First-principles data

AgAlGeS4 [I-4], +1% uniaxial strain along [001]
functional: SCAN0
calculated band gap: 4.12 eV

NdNb2Al4 [I4/mmm]
functional: PET-OMat-S (machine-learned potential)
bulk modulus K: 101 GPa

CuInSn2O6 [R3]
functional: r2SCAN
lattice parameter a: 5.405 Å
unit cell dimension c: 14.73 Å
density ρ: 6.839 g/cc
mean distance to the closest neighbouring atom: 2.047 Å
minimum first-shell distance around Sn: 2.034 Å
longest Sn bond length in the first coordination shell: 2.135 Å

Na4CdZnSn2 [C2/m]
functional: HSE06
calculated band gap: 0.00 eV

Cd2Al3GaSe8 [C2]
functional: PBEsol
harmonic mean of the directional hole effective masses: 0.387 m_e

CaReF6 [R-3], -2.4% axial strain along [0001] at fixed cross-section
functional: HSE06
magnetic moment per atom: 0.38 μ_B/atom

BaLa2O4 [Fd-3m]
functional: HSE06
lattice parameter a: 10.46 Å
density ρ: 5.563 g/cc
mean distance to the closest neighbouring atom: 2.463 Å

Sr3GeO [Pnma], at 2 GPa
functional: LDA
remark: doubtful: the gap is so narrow that the bands may be crossed or inverted
calculated smallest direct gap: 0.122 eV

PdIr2Si2 [P-3m1]
functional: PET-OMat-S (machine-learned potential)
bulk modulus K: 204 GPa

HgAt2 [I-42d]
functional: LDA
harmonic mean of the directional hole effective masses: 0.244 m_e
G_Hill: 6.47 GPa
VRH Young's modulus: 16.91 GPa
single-crystal elastic constant C11: 19.69 GPa
single-crystal elastic constant C12: 12.41 GPa

ScCo2Sn [P4/mmm], P4/mmm ordering, 67% unlike pairs
functional: HSE06
D(E) averaged from about 0.4 eV below to about 0.4 eV above E_F: 0.204 states/eV per atom
spin polarization near E_F: 21.70 %
highest spin magnetic moment among all atomic sites: 1.139 μB
observed: ScCo2Sn (Fm-3m): ordered moment = 0.55 μB (for Co, magnetization at 5 K)

CeOI2 [R3m]
functional: MS0
harmonic mean of the directional hole effective masses: 0.554 m_e

Y2ScBiS6 [C2/m]
functional: r2SCAN
remark: doubtful: it includes the strain energy of another functional's geometry
formation energy: -1.83 eV atom⁻¹

Ba2SrPbTe4 [P2/m], at the lattice parameters of Ba2SrCaTe4
functional: HSE06
calculated band gap: 2.60 eV

Zr2Ta3NbN2 [P4mm]
functional: r2SCAN
formation energy: -0.94 eV atom⁻¹

CoNi [P-3m1]
functional: SCAN
D(E) averaged from about 0.2 eV below to about 0.2 eV above E_F: 0.694 states/eV per atom
mean carrier speed at the Fermi energy: 4.147 10⁵ m/s
spin polarization near E_F: -61.64 %
highest spin magnetic moment among all atomic sites: 1.834 μB
observed: CoNi (Fm-3m): ordered moment = 1.8 μB (for Co, neutron diffraction)

La4PtO8 [Cmmm]
functional: MS1
calculated band gap: 2.22 eV

silicon dioxide [P6322], under uniaxial strain of -1.6% in the [11-20] direction
functional: PBEsol
remark: doubtful: two programs disagree under PBEsol
harmonic mean of the directional hole effective masses: 1.673 m_e
uniaxial stress σ (positive in tension): -1.094 GPa

BaHSI [P63mc]
functional: PBEsol
bulk modulus K: 19 GPa

gamma-bismuth pyrostannate, ε_biax = -2% in the (110) plane
functional: PET-OMAD-S (machine-learned potential)
strain energy per atom: 9.338 meV atom⁻¹
average of the two in-plane principal stresses (tension taken as positive): -5.590 GPa

InAl4P4As [I-4]
functional: r2SCAN+D3(BJ)
remark: doubtful: it includes the strain energy of another functional's geometry
formation energy: -0.64 eV atom⁻¹

Sr4IrAg3 [R-3m]
functional: PET-OMat-S (machine-learned potential)
min. optical phonon freq. at Γ (imag. as negative): 45.56 cm-1

Lu6In2N [Fm-3m]
functional: r2SCAN
D(E) averaged from about 0.2 eV below to about 0.2 eV above E_F: 0.888 states/eV per atom
G_Hill: 42.36 GPa
VRH Young's modulus: 105.9 GPa
single-crystal elastic constant C11: 112.9 GPa
single-crystal elastic constant C12: 49.36 GPa
single-crystal elastic constant C44: 51.34 GPa

V3Mn4Si [R-3m]
functional: PET-OMat-S (machine-learned potential)
min. optical phonon freq. at Γ (imag. as negative): 196.7 cm-1

Hf2FeSi [I-4m2]
functional: PBEsol
formation energy: -0.61 eV atom⁻¹

FeAlSn [I4mm]
functional: r2SCAN
aggregate compressional wave velocity V_P: 5.327 km/s
transverse elastic wave velocity in the polycrystal: 2.889 km/s
Debye temperature from elastic constants: 385.4 K

In2AlGa2P4As [Cm]
functional: PBEsol
harmonic mean of the directional hole effective masses: 0.330 m_e

Mg2Pb5S5Se2 [Cm], under uniaxial strain of -1% in the [010] direction
functional: r2SCAN
volume per atom: 24.8 Å3/atom

Y2Ag2ZrTiS8 [C2/m]
functional: SCAN+rVV10
formation energy: -1.64 eV atom⁻¹

Ba4HfSn2RuO12 [R-3m]
functional: mBJ
magnetic moment per atom: 0.10 μ_B/atom

Hg2Be3S4Se [I-4m2]
functional: PBEsol
density ρ: 5.652 g/cc
mean distance to the closest neighbouring atom: 2.222 Å
lattice parameter a: 3.673 Å
unit cell dimension c: 27.67 Å
mean distance d_avg of the 4 nearest atoms from the Be site: 2.169 Å

Au2Sn [Fm-3m]
functional: PET-OMat-S (machine-learned potential)
G_Hill: 7.20 GPa
VRH Young's modulus: 20.88 GPa
single-crystal elastic constant C11: 77.62 GPa
single-crystal elastic constant C12: 63.98 GPa
single-crystal elastic constant C44: 7.47 GPa
ν_H: 0.449